Calculated properties

According to r2SCAN, SrSc8Hf9N18 (space group P-31m) has a magnetic moment per atom of 0.00 μB/atom.
At the HSE06 level, GdTaO4 (space group P2/c) (remark: the magnetic order is undecided) shows a magnetic moment per atom of 0.00 μB/atom. Measurements on GdTaO4 (C2/c) find a saturation moment per atom of 1.147 μB (powder, saturating magnetisation at 2 K and 9 T).
At the r2SCAN level, Ca4Hf3TiO12 (space group R-3) shows a magnetic moment per atom of 0.00 μB/atom.
According to LDA, cubic ThCu$_4$Zn (space group F$\bar{4}$3m, cubic) has a magnetic moment per atom of 0.00 μB/atom.
At the r2SCAN level, C40 NbSi$_2$ shows a magnetic moment per atom of 0.00 μB/atom.
According to r2SCAN+rVV10, Mg4Se3S (space group P-6m2) has a magnetic moment per atom of 0.00 μB/atom.
At the r2SCAN level, triclinic K$_8$Zn$_8$Mo$_{12}$O$_{47}$(O$_2$) (space group P1, triclinic) shows a magnetic moment per atom of 0.00 μB/atom.
At the r2SCAN level, rhombohedral Sc$_2$SbTe (space group R$\bar{3}$m, rhombohedral) shows a magnetic moment per atom of 0.00 μB/atom.
According to r2SCAN, orthorhombic BaLaYSiO$_3$N$_2$ (space group Fmmm, orthorhombic) has a magnetic moment per atom of 0.00 μB/atom.
At the r2SCAN level, monoclinic BeSc$_2$SiO$_6$ (space group P2$_1$/c, monoclinic) shows a magnetic moment per atom of 0.00 μB/atom.
According to r2SCAN, trigonal Co$_2$PdO$_4$ (space group P$\bar{3}$m1, trigonal) (remark: the magnetic order is undecided) has a magnetic moment per atom of 0.00 μB/atom.
At the HSE06 level, GdLu2H3O3 (space group P-6) (remark: the magnetic order is undecided) shows a magnetic moment per atom of 0.00 μB/atom.